Within PBEsol, the (110) surface of InAlN2 in I-42d (6.6 Å film) is found to have a computed energy band gap of 1.0 eV. Experiment gives Al0.5In0.5N (alloy, wurtzite, P63mc) an optical gap of 2.56 eV (film, sputtered on sapphire, degenerate n-type 10^20-10^21 cm-3, Burstein-Moss shifted). Within HSE06, TiSi2O6 in C2, monoclinic is found to have a computed energy band gap of 6.1 eV. Within optB88-vdW, Sc2Pt3Si2 in Pbam, orthorhombic is found to have a computed energy band gap of 0.0 eV. Within r2SCAN, Ta2N2SeS in P4mm, tetragonal (remark: doubtful: the gap is so narrow that the bands may be crossed or inverted) is found to have a computed energy band gap of 0.1 eV. A two-dimensional (2D) nanosheet of Ga6Te2SeS3 was studied in PBE, where its computed energy band gap equals 1.4 eV. Within HSE06, Mg3ZnS3Se in Pmm2, orthorhombic is found to have a computed energy band gap of 3.7 eV. Within HSE06@PBE, the (010) surface of InGa3P2As2 in Cm, monoclinic (8.0 Å film) is found to have a computed energy band gap of 1.8 eV. Within HSE06, a two-dimensional (2D) nanosheet of Mo2SeS3 in Cm, monoclinic (2 layers) is found to have a computed energy band gap of 1.7 eV. As measured, Mo2SeS3 (alloy, P63/mmc) has an optical gap of 1.79 eV (1 layer, photoluminescence). The (110) surface of NbP in I41md, tetragonal (3.5 Å film) was studied in HSE03, where its computed energy band gap equals 0.0 eV. In the lab, bulk NbP (non-centrosymmetric tetragonal, I41md) shows a band gap of 0 eV (metallic, no gap). Within HSE06@PBE, Li2TaNbO6 in R3 is found to have a computed energy band gap of 6.1 eV. Within HSE06@PBE, CaAl2Ga2O7 in P-1, triclinic is found to have a computed energy band gap of 4.9 eV. Within HSE06@PBE, the (111) surface of vacancy-ordered double perovskite Cs2SnBr6 (12.5 Å film) is found to have a computed energy band gap of 2.6 eV.